First-principles data

Within PET-OMat-S (machine-learned potential), Al3AsSb2 (Imm2) (+0.8% biaxial strain in the (001) plane) is found to have a lowest optical phonon at the zone centre (negative if imaginary) of 66.52 cm⁻¹.
Within PBEsol, the Cd-Al compound Cd7Al (P4/mmm, no. 123) is found to have a lowest optical phonon at the zone centre (negative if imaginary) of 36.49 cm⁻¹.
Within r2SCAN+D3(BJ)-ATM, gallium mononitride (under biaxial strain of +1.5% in the (0001) plane) is found to have a lowest optical phonon at the zone centre (negative if imaginary) of 144.0 cm⁻¹, a mean electronic relative permittivity of 5.492 and a long-wavelength refractive index (mean over directions) of 2.344. As measured, unstrained GaN (wurtzite, P63mc) has an electronic permittivity of 5.4 and a refractive index of 2.5 (298 K, near band gap energy).
HgZnSSe (R3m, no. 160) (under biaxial strain of +2% in the (0001) plane) was studied in CHGNet 0.3.0 (machine-learned potential), where its lowest optical phonon at the zone centre (negative if imaginary) equals 21.73 cm⁻¹.
the lead magnesium tin telluride Pb4MgSnTe6 (P-3m1, no. 164) was studied in PBE, where its lowest optical phonon at the zone centre (negative if imaginary) equals 25.52 cm⁻¹.
Within PBEsol, Al2PAs (R3m) (-1.5% uniaxial strain along [1-100], other dimensions held) is found to have a lowest optical phonon at the zone centre (negative if imaginary) of 82.71 cm⁻¹, a mean electronic relative permittivity of 8.858 and a long-wavelength refractive index (mean over directions) of 2.976.
NbSi4C5 (P3m1, no. 156) was studied in PET-MAD-S 1.6 (machine-learned potential), where its lowest optical phonon at the zone centre (negative if imaginary) equals 100.1 cm⁻¹.
Within PET-MAD-S 1.6 (machine-learned potential), the strontium magnesium selenide SrMgSe2 (R-3m, no. 166) is found to have a lowest optical phonon at the zone centre (negative if imaginary) of 119.1 cm⁻¹.
wurtzite InAs (P63mc) was studied in PBEsol, where its lowest optical phonon at the zone centre (negative if imaginary) equals 37.88 cm⁻¹.
lead zirconate titanate 50/50 (Cm, no. 8) was studied in PBE, where its lowest optical phonon at the zone centre (negative if imaginary) equals 29.87 cm⁻¹, its mean electronic relative permittivity equals 6.261 and its long-wavelength refractive index (mean over directions) equals 2.502. In experiments on PbZr0.5Ti0.5O3 (alloy, P4mm), the refractive index is 2.54 (film, ellipsometry at 633 nm). In experiments on PbZr0.5Ti0.5O3 (perovskite, P4mm), the electronic permittivity is 5.64 (film, spectroscopic ellipsometry).
PbBi2TiO6 (R3) (+2% biaxial strain in the (0001) plane, other dimensions held) was studied in PBEsol, where its lowest optical phonon at the zone centre (negative if imaginary) equals 71.03 cm⁻¹, its mean electronic relative permittivity equals 7.425, its long-wavelength refractive index (mean over directions) equals 2.725 and its birefringence (extraordinary less ordinary index) equals -0.248.
Within PBE, the magnesium zinc oxide Mg2ZnO3 (Immm, no. 71) is found to have a lowest optical phonon at the zone centre (negative if imaginary) of 146.6 cm⁻¹ and a mean electronic relative permittivity of 3.812.
Within rigid-ion Morse (force field), SnGeO4 (Cmmm, no. 65) (under biaxial strain of -1% in the (001) plane) is found to have a lowest optical phonon at the zone centre (negative if imaginary) of 164.5 cm⁻¹.
Within PET-MAD-S 1.6 (machine-learned potential), the zirconium silicide ZrSi3 (I4/mmm, no. 139) is found to have a lowest optical phonon at the zone centre (negative if imaginary) of 66.06 cm⁻¹.
Within PET-OMat-S (machine-learned potential), LiCuB2Si2 (P-3m1, no. 164) is found to have a lowest optical phonon at the zone centre (negative if imaginary) of -69.76 cm⁻¹.
WGeSi (I4mm, no. 107) was studied in PET-OMat-S (machine-learned potential), where its lowest optical phonon at the zone centre (negative if imaginary) equals 173.2 cm⁻¹.
the ruthenium nickel silicide RuNiSi2 (Pmn2_1, no. 31) was studied in MACE-MPA-0 (machine-learned potential), where its lowest optical phonon at the zone centre (negative if imaginary) equals 126.9 cm⁻¹.
Within PBE+D3, a sheet of Ga2SeS is found to have a lowest optical phonon at the zone centre (negative if imaginary) of 68.82 cm⁻¹.
CdSnSi2O7 (C2, no. 5) was studied in MACE-MPA-0 (machine-learned potential), where its lowest optical phonon at the zone centre (negative if imaginary) equals 46.74 cm⁻¹.
rock-salt calcium monosulfide (Fm-3m, no. 225) (under biaxial strain of +2.4% in the (111) plane) was studied in AM05, where its lowest optical phonon at the zone centre (negative if imaginary) equals 204.2 cm⁻¹, its mean electronic relative permittivity equals 5.078, its long-wavelength refractive index (mean over directions) equals 2.253 and its birefringence (extraordinary less ordinary index) equals -0.013.
HfTiO4 (I-4m2) (-1.6% biaxial strain in the (001) plane) was studied in PBEsol (remark: doubtful), where its lowest optical phonon at the zone centre (negative if imaginary) equals 14.36 cm⁻¹.
the cadmium tin zinc oxide CdSnZn2O4 (C2/m, no. 12) was studied in SevenNet-l3i5 (machine-learned potential), where its lowest optical phonon at the zone centre (negative if imaginary) equals -155.1 cm⁻¹.
Ge3C (P-4m2) was studied in GFN1-xTB (tight binding), where its lowest optical phonon at the zone centre (negative if imaginary) equals 78.39 cm⁻¹.
Within PBE, the lithium carbide LiC (Immm, no. 71) (under biaxial strain of -2.25% in the (100) plane) is found to have a lowest optical phonon at the zone centre (negative if imaginary) of 278.2 cm⁻¹, a mean electronic relative permittivity of 3.376 and a long-wavelength refractive index (mean over directions) of 1.837.
the hafnium tin oxide HfSnO4 (Cmmm, no. 65) (shear strain of +4.5% between the [010] and [001] directions) was studied in PET-OMat-S (machine-learned potential), where its lowest optical phonon at the zone centre (negative if imaginary) equals 69.06 cm⁻¹.
Co2GaAl (P4/mmm) (+1% uniaxial strain along [110]) was studied in PET-OMat-S (machine-learned potential), where its lowest optical phonon at the zone centre (negative if imaginary) equals 179.2 cm⁻¹.
Within PBE, B2NP (R3m, no. 160) ((0001) biaxial strain, ε∥ = +1.5%, ε⊥ = 0) is found to have a lowest optical phonon at the zone centre (negative if imaginary) of 296.4 cm⁻¹.
the Rh-Ni-Al compound RhNi2Al3 (P-3m1, no. 164) was studied in SevenNet-l3i5 (machine-learned potential), where its lowest optical phonon at the zone centre (negative if imaginary) equals 106.2 cm⁻¹.
lithium zinc thiophosphate (I-4, no. 82) was studied in PBEsol, where its lowest optical phonon at the zone centre (negative if imaginary) equals 78.04 cm⁻¹.
the lead calcium ruthenium oxide PbCaRu2O6 (I-42m, no. 121) was studied in MACE-MPA-0 (machine-learned potential), where its lowest optical phonon at the zone centre (negative if imaginary) equals -129.2 cm⁻¹.
GaB3N2Sb2 (P3m1) was studied in PET-OMAD-S (machine-learned potential), where its lowest optical phonon at the zone centre (negative if imaginary) equals 34.71 cm⁻¹.
Within PET-MAD-S 1.6 (machine-learned potential), HfSnS4 (P-4m2) is found to have a lowest optical phonon at the zone centre (negative if imaginary) of 51.94 cm⁻¹.